GFN1-xTB (tight binding) predicts that In₇BAs₈ [Pmm2, orthorhombic] (remark: without LO-TO splitting) has a highest phonon wavenumber at q = 0 (without LO–TO splitting) of 652 1/cm.
DFT (PBEsol) predicts that β-Si₃N₄ (under biaxial strain of -1.6% in the (101̄0) plane) (remark: without LO-TO splitting) has a highest phonon wavenumber at q = 0 (without LO–TO splitting) of 1067 1/cm. As measured, unstrained Si3N4 (P63/m) has a highest zone-centre phonon of 1047 cm⁻¹ (Raman).
PBE+D3(BJ) gives InGaSSe [P6̄m2, hexagonal] (-1% [11̄00] uniaxial strain) (remark: without LO-TO splitting) a highest phonon wavenumber at q = 0 (without LO–TO splitting) of 320 1/cm.
Stillinger-Weber (force field) gives ordered ZnSe₀.₅Te₀.₅ [R3m, rhombohedral] (under biaxial strain of -2% in the (0001) plane) (remark: without LO-TO splitting) a highest phonon wavenumber at q = 0 (without LO–TO splitting) of 322 1/cm.
PET-MAD-S 1.6 (machine-learned potential) predicts that gray antimony (Sb) (remark: without LO-TO splitting) has a highest phonon wavenumber at q = 0 (without LO–TO splitting) of 160 1/cm. Experimentally, it has a highest zone-centre phonon of 150.8 cm⁻¹ (single crystal, 290 K, femtosecond pump-probe reflectivity).
r2SCAN meta-GGA predicts that wurtzite CdO (remark: without LO-TO splitting) has a highest phonon wavenumber at q = 0 (without LO–TO splitting) of 439 1/cm. In experiments on CdO (rocksalt, Fm-3m), the highest zone-centre phonon is 262 cm⁻¹ (infrared measurements).
DFT-LDA gives TiSiO₄ [Cmmm, orthorhombic] (remark: without LO-TO splitting) a highest phonon wavenumber at q = 0 (without LO–TO splitting) of 868 1/cm.
DFT (PBEsol) gives Mg2SSe [P-4m2] (+0.8% uniaxial strain along [001]) (remark: without LO-TO splitting) a highest phonon wavenumber at q = 0 (without LO–TO splitting) of 328 1/cm.
r2SCAN meta-GGA gives B1 VC (remark: without LO-TO splitting) a highest phonon wavenumber at q = 0 (without LO–TO splitting) of 535 1/cm.
MACE-MPA-0 (machine-learned potential) gives Sr2HfNbO6 [P4/mmm] (remark: without LO-TO splitting) a highest phonon wavenumber at q = 0 (without LO–TO splitting) of 689 1/cm.
MACE-MPA-0 (machine-learned potential) gives BaCa2Ti3O9 [Cmmm] (remark: without LO-TO splitting) a highest phonon wavenumber at q = 0 (without LO–TO splitting) of 816 1/cm.
DFT-LDA predicts that ordered CdS₀.₅Se₀.₅ [P4/mmm, tetragonal] (remark: without LO-TO splitting) has a highest phonon wavenumber at q = 0 (without LO–TO splitting) of 209 1/cm.
r²SCAN+D3(BJ)-ATM predicts that MgTiO₃ [P4mm, tetragonal] (remark: without LO-TO splitting) has a highest phonon wavenumber at q = 0 (without LO–TO splitting) of 828 1/cm. In the lab, MgTiO3 (R-3) shows a highest zone-centre phonon of 714 cm⁻¹ (powder, 293 K, Raman spectroscopy).
Tersoff (force field) gives 2H-SiC [P63mc] (-1.5% uniaxial strain along [0001]) (remark: without LO-TO splitting) a highest phonon wavenumber at q = 0 (without LO–TO splitting) of 1022 1/cm. When unstrained SiC (3C (zinc blende), F-43m) is measured, the highest zone-centre phonon is 797.5 cm⁻¹ (292 K, FTIR reflectance).
DFT (PBEsol) predicts that YF₃ [Pm3̄m, cubic] (initial space group: Pm-3m) (remark: without LO-TO splitting) has a highest phonon wavenumber at q = 0 (without LO–TO splitting) of 426 1/cm. In the lab, YF3 (Pnma) shows a highest zone-centre phonon of 514 cm⁻¹ (295 K, polarized Raman).
SevenNet-0 (machine-learned potential) gives ordered In₀.₅Ga₂.₅P₂ [R3m, rhombohedral] (remark: without LO-TO splitting) a highest phonon wavenumber at q = 0 (without LO–TO splitting) of 328 1/cm.
rigid-ion Morse (force field) predicts that Zr3GeO8 [C2/m] (remark: without LO-TO splitting) has a highest phonon wavenumber at q = 0 (without LO–TO splitting) of 955 1/cm.
MACE-MPA-0 (machine-learned potential) predicts that In2AlAs2Sb [P3m1] (-0.8% biaxial strain in the (0001) plane) (remark: without LO-TO splitting) has a highest phonon wavenumber at q = 0 (without LO–TO splitting) of 321 1/cm.
TPSS predicts that CeN [Fm3̄m, cubic] (remark: without LO-TO splitting) has a highest phonon wavenumber at q = 0 (without LO–TO splitting) of 320 1/cm.
PBE+D3(BJ) predicts that 3R-MoS2 [R3m] (remark: without LO-TO splitting) has a highest phonon wavenumber at q = 0 (without LO–TO splitting) of 463 1/cm. When MoS2 (P63/mmc) is measured, the highest zone-centre phonon is 470 cm⁻¹ (300 K, infrared reflectivity).
PET-MAD-S 1.6 (machine-learned potential) gives Cu₃AsS₃ [R3c, rhombohedral] (remark: without LO-TO splitting) a highest phonon wavenumber at q = 0 (without LO–TO splitting) of 363 1/cm.
DFT (PBE) predicts that Ruddlesden-Popper Ba₂SnO₄ [I4/mmm, tetragonal] (under biaxial strain of -1.2% in the (001) plane) (remark: without LO-TO splitting) has a highest phonon wavenumber at q = 0 (without LO–TO splitting) of 600 1/cm.
DFT-LDA gives a nanosheet of GeSb₂S₂Te₂ (ε_biax = +1.6% in plane) (remark: without LO-TO splitting) a highest phonon wavenumber at q = 0 (without LO–TO splitting) of 239 1/cm.
MACE-MPA-0 (machine-learned potential) gives ZnSc₂SiO₆ [I4/m, tetragonal] (remark: without LO-TO splitting) a highest phonon wavenumber at q = 0 (without LO–TO splitting) of 892 1/cm.